{"compound": "(001)-oriented AsS₂ surface", "space_group": "C2, #5", "method": "r2SCAN+rVV10", "semilocal electron affinity [eV]": 3.89, "semilocal ionisation energy [eV]": 5.54}
{"compound": "(011)-oriented MgMnF₅ surface", "space_group": "P1̄, #2", "method": "r2SCAN+rVV10", "semilocal electron affinity [eV]": 6.06, "semilocal ionisation energy [eV]": 7.26}
{"compound": "Sn2As2Te5", "space_group": "P-3m1", "system": "(0001) surface", "method": "r2SCAN+rVV10", "semilocal electron affinity [eV]": 4.45, "semilocal ionisation energy [eV]": 4.60}
{"compound": "MgCd2Te3", "space_group": "Cc", "system": "(010) surface", "method": "r2SCAN+rVV10", "semilocal electron affinity [eV]": 4.08, "semilocal ionisation energy [eV]": 5.79}
{"compound": "(102)-oriented NiSi₃P₄ surface", "space_group": "I4̄2m, #121", "method": "r2SCAN+rVV10", "semilocal electron affinity [eV]": 4.76, "semilocal ionisation energy [eV]": 5.18}
{"compound": "rutile SnO2", "space_group": "P42/mnm", "system": "(110) surface", "experiment": "SnO2 (P42/mnm): electron affinity = 4.8 eV, ionisation energy = 7.9 eV (valence band maximum relative to vacuum)", "method": "r2SCAN+rVV10", "semilocal electron affinity [eV]": 6.50, "semilocal ionisation energy [eV]": 8.29}
{"compound": "RaBe(AsO4)F", "space_group": "Cc", "system": "(010) surface", "method": "r2SCAN+rVV10", "semilocal electron affinity [eV]": 2.45, "semilocal ionisation energy [eV]": 7.69}
{"compound": "(110)-oriented Cs₂AgBiBr₆ surface", "space_group": "Fm3̄m, #225", "experiment": "Cs2AgBiBr6 (cubic double perovskite (elpasolite), Fm-3m): ionisation energy = 6.22 eV (film, ultraviolet photoelectron spectroscopy)", "method": "r2SCAN+rVV10", "semilocal electron affinity [eV]": 4.29, "semilocal ionisation energy [eV]": 5.88}
{"compound": "(110)-oriented ordered Cd₀.₂₅Zn₀.₇₅Te surface", "space_group": "P4̄3m, #215", "method": "r2SCAN+rVV10", "semilocal electron affinity [eV]": 3.85, "semilocal ionisation energy [eV]": 5.42}
{"compound": "(111̄)-oriented RuSb₃O₇ surface", "space_group": "C2, #5", "method": "r2SCAN+rVV10", "remark": "from the mean of two faces 1.0 eV apart; a learned potential puts a cut that couldn't be used 0.05 J/m² lower; the crystal distorts in a learned potential", "semilocal electron affinity [eV]": 4.75, "semilocal ionisation energy [eV]": 4.89}
{"compound": "(100)-oriented B1 CaTe surface", "experiment": "CaTe (Fm-3m): electron affinity = 3.53 eV (temperature dependence of conductivity and thermionic emission)", "method": "r2SCAN+rVV10", "semilocal electron affinity [eV]": 3.04, "semilocal ionisation energy [eV]": 4.77}
{"compound": "(113̄)-oriented Nd₂NiCoO₆ surface", "space_group": "P2₁/c, #14", "method": "r2SCAN", "remark": "4f levels left out", "semilocal electron affinity [eV]": 5.22, "semilocal ionisation energy [eV]": 5.64}
{"compound": "(111)-oriented MgMo₂O₄ surface", "space_group": "Fd3̄m, #227", "method": "r2SCAN+U+rVV10", "remark": "about 1.5 eV more on a face of like energy", "semilocal electron affinity [eV]": 0.50, "semilocal ionisation energy [eV]": 3.66}
{"compound": "(112̄0)-oriented CdGa₄Sb₄S surface", "space_group": "R3m, #160", "method": "r2SCAN+rVV10", "semilocal electron affinity [eV]": 4.13, "semilocal ionisation energy [eV]": 4.63}
{"compound": "(102)-oriented Ag₂ZnSiTe₄ surface", "space_group": "I4̄2m, #121", "method": "r2SCAN+rVV10", "remark": "about 0.6 eV less on a face of like energy", "semilocal electron affinity [eV]": 4.33, "semilocal ionisation energy [eV]": 4.96}
{"compound": "(111)-oriented AcH₃ surface", "space_group": "Fm3̄m, #225", "method": "r2SCAN+rVV10", "semilocal electron affinity [eV]": 2.15, "semilocal ionisation energy [eV]": 3.19}
{"compound": "TlPb2TaO6", "space_group": "C2/m", "system": "(100) surface", "method": "r2SCAN", "remark": "from the mean of two faces 1.3 eV apart", "semilocal electron affinity [eV]": 3.26, "semilocal ionisation energy [eV]": 5.13}
{"compound": "Ba2SrTeO6", "space_group": "R-3", "system": "(01-12) surface", "method": "r2SCAN", "remark": "from the mean of two faces 0.8 eV apart; about 1.3 eV less on a face of like energy", "semilocal electron affinity [eV]": 0.48, "semilocal ionisation energy [eV]": 4.84}
{"compound": "InGaSe2", "space_group": "P3m1", "system": "(0001) surface", "method": "r2SCAN+rVV10", "remark": "from the mean of two faces 0.5 eV apart", "semilocal electron affinity [eV]": 4.47, "semilocal ionisation energy [eV]": 4.94}
{"compound": "(101̄)-oriented RbAu(SeO₄)₂ surface", "space_group": "C2/m, #12", "method": "r2SCAN+rVV10", "semilocal electron affinity [eV]": 6.18, "semilocal ionisation energy [eV]": 7.99}
{"compound": "Bi2O2(SO4)", "space_group": "C2/c", "system": "(110) surface", "method": "r2SCAN+rVV10", "remark": "about 1.3 eV more on a face of like energy", "semilocal electron affinity [eV]": 2.30, "semilocal ionisation energy [eV]": 5.62}
{"compound": "(001)-oriented YPS₄ surface", "space_group": "P1̄, #2", "method": "r2SCAN+rVV10", "semilocal electron affinity [eV]": 4.43, "semilocal ionisation energy [eV]": 6.70}
{"compound": "(001)-oriented LaAsSe₄ surface", "space_group": "P1̄, #2", "method": "r2SCAN+rVV10", "semilocal electron affinity [eV]": 5.38, "semilocal ionisation energy [eV]": 5.97}
{"compound": "(110)-oriented HgBeSe₂ surface", "space_group": "I4̄2d, #122", "method": "r2SCAN+rVV10", "semilocal electron affinity [eV]": 4.41, "semilocal ionisation energy [eV]": 5.79}